First-principles data

r²SCAN predicts that Al2BaO6Zr (P21/c) (biaxial ε_∥ = -1.2%, (001) plane) has an average volume per atom of 13.5 Å3/atom. GGA-PBEsol predicts that CrTi3C2N2 (P3m1) has an average volume per atom of 9.5 Å3/atom. rVV10 predicts that C8H14O4 (P1) has an average volume per atom of 8.1 Å3/atom. Experiment gives it a volume of 8.53 Å³/atom (296 K, diffraction). MACE-MPA-0 (machine-learned potential) predicts that C6HfSi2Ti3 (P3m1) (uniaxially strained by +2.4% along [11-20]) has an average volume per atom of 12.8 Å3/atom.